DFT results

Task: estimate the revTPSS result for TeO2 (Fdd2) (+1.5% shear strain between [100] and [010]).
Answer: theoretical band gap 3.30 eV
When unstrained TeO2 (P43212) is measured, the band gap is 3.69 eV (powder, 295 K, diffuse reflectance).

Task: estimate the DFT (PBEsol) result for NaYIn2Br6 (R3).
Answer: bulk modulus 16 GPa

Task: estimate the rVV10 result for Pt1 S4 Se2 Te2 Ti3 (#1).
Answer: volume 22.6 Å³ per atom

Task: estimate the SevenNet-l3i5 (machine-learned potential) result for Pt2 Ru1 V1 (#123).
Answer: volume 14.5 Å³ per atom

Task: estimate the r2SCAN meta-GGA result for MgZn3O4 (Amm2).
Answer: lattice constant a 3.259 Å, lattice constant b 7.785 Å, lattice constant c 7.776 Å, density 4.788 g/cm³ and mean distance to the nearest neighbour 1.941 Å

Task: estimate the PET-MAD-S 1.6 (machine-learned potential) result for Al5 W1 (#155) (remark: without LO-TO splitting).
Answer: highest zone-center phonon 394 cm⁻¹

Q: What does PBEsol+DMFT give for B19 VPt?
A: The largest lasting moment of a d shell in the paramagnet is 0.485 μB, the largest instantaneous moment of a d shell is 1.971 μB and the mass enhancement of the quasiparticles is 1.487.

Task: estimate the r2SCAN meta-GGA result for Ag2 Al1 Ga1 S4 (#82).
Answer: formation energy -0.79 eV per atom

Q: What does DFT-LDA give for Al3 As5 B2 (#160)?
A: The volume is 18.6 Å³ per atom.

Task: estimate the SevenNet-l3i5 (machine-learned potential) result for BaMgTeSe (Pm).
Answer: volume 32.4 Å³ per atom

Q: What does r²SCAN+D3(BJ) give for Nb3 Se1 Te8 (#12) (+1.12% [100]/[010] shear strain) (remark: without LO-TO splitting)?
A: The highest zone-center phonon is 241 cm⁻¹.

Q: What does PET-OMat-S (machine-learned potential) give for CsNa4Cl5 (Immm)?
A: The volume is 28.0 Å³ per atom.

Q: What does PET-MAD-S 1.6 (machine-learned potential) give for ordered Mg0.2Zn0.8Te (#119)?
A: The lowest optical phonon at the zone centre (negative if imaginary) is 39.12 cm⁻¹, the mean lattice thermal conductivity at 300 K is 18.09 W/(m K), the lattice thermal conductivity across the c axis at 300 K is 21.09 W/(m K) and the mean lattice thermal conductivity at 300 K with a single isotope of each element is 18.81 W/(m K).

Task: estimate the r2SCAN meta-GGA result for As2 Ga4 In1 N3 (#160).
Answer: volume 16.4 Å³ per atom

Task: estimate the r2SCAN meta-GGA result for In6PSb3As2 (C2) (remark: doubtful: the gap is so narrow that the bands may be crossed or inverted).
Answer: theoretical band gap 0.08 eV

Task: estimate the RS-DDH result for Cu2MgSiS4 (I-42m).
Answer: theoretical band gap 2.98 eV
Measurements on Cu2MgSiS4 (orthorhombic, Pmn21) find a band gap of 3.2 eV.

Task: estimate the DFT-LDA result for Al3 As2 B2 P3 (#160) ((0001) biaxial strain, ε = +1.5%).
Answer: energy relative to the unstrained cell 4.767 meV/atom and mean in-plane stress, positive in tension 2.889 GPa

Q: What does PET-OMAD-S+D3(BJ) (machine-learned potential) give for ZnSb2Se (R3m) (on the lattice of ZnSb2Te)?
A: The lowest optical phonon at the zone centre (negative if imaginary) is 33.26 cm⁻¹.

Q: What does r2SCAN meta-GGA give for KCl2 (I4/mmm)?
A: The density is 1.877 g/cm³, the mean distance to the nearest neighbour is 2.674 Å, the lattice constant a is 4.333 Å, the lattice constant c is 20.73 Å and the mean distance from the K site to its 9 nearest neighbours is 3.430 Å.

Q: What does HSE06 hybrid DFT give for ordered HgSe0.6Te0.4 (#44)?
A: The volume is 31.7 Å³ per atom.

Q: What does DFT (PBEsol) give for Cd1 Mg2 Pt3 Zn2 (#71) (remark: without LO-TO splitting)?
A: The highest zone-center phonon is 283 cm⁻¹.

Q: What does DFT-LDA give for Li3SH (Pm-3m)?
A: The theoretical smallest direct gap is 4.450 eV.

Q: What does r²SCAN+rVV10 give for O6 Sc1 Ta1 Zr1 (#102)?
A: The hole mass (harmonic mean over directions) is 1.996 m_e.

Task: estimate the r²SCAN+SOC result for Ga2S2Te (Cc).
Answer: formation energy -0.66 eV per atom

Task: estimate the r2SCAN meta-GGA result for In1 Ni3 Zn2 (#166).
Answer: formation energy 0.08 eV per atom

Task: estimate the vdW-DF2 result for Bi4 S1 Se1 Te4 (#10).
Answer: electron effective mass 0.09 electron masses

Task: estimate the r²SCAN+rVV10 result for Hg1 S6 Se1 Zn6 (#160).
Answer: volume 20.6 Å³ per atom

Task: estimate the r2SCAN meta-GGA result for InGa2BAs4 (R3m) (-2.4% biaxial strain in the (0001) plane, other dimensions held).
Answer: lowest optical phonon at the zone centre (negative if imaginary) 40.21 cm⁻¹

Task: estimate the PET-OMat-S (machine-learned potential) result for Au2 Sb1 Sn1 (#166) ((11-20) biaxial strain, ε = -1.5%) (remark: without LO-TO splitting).
Answer: highest zone-center phonon 125 cm⁻¹

Task: estimate the SevenNet-l3i5+D3(BJ) (machine-learned potential) result for SbScSe2Te (Cm).
Answer: volume 26.8 Å³ per atom

Task: estimate the DFT (PBEsol) result for CsCl-type ScIr.
Answer: longitudinal speed of sound in a polycrystal 4.706 km/s, transverse speed of sound in a polycrystal 2.289 km/s and elastic Debye temperature 302.4 K

Task: estimate the r²SCAN+rVV10 result for Mo2 Ni1 Ru3 (#156) (+0.75% [11-20]/[1-100] shear strain).
Answer: density of states within about 0.2 eV of the Fermi level 1.007 states/eV per atom, energy relative to the unstrained cell 0.201 meV/atom and shear stress 0.653 GPa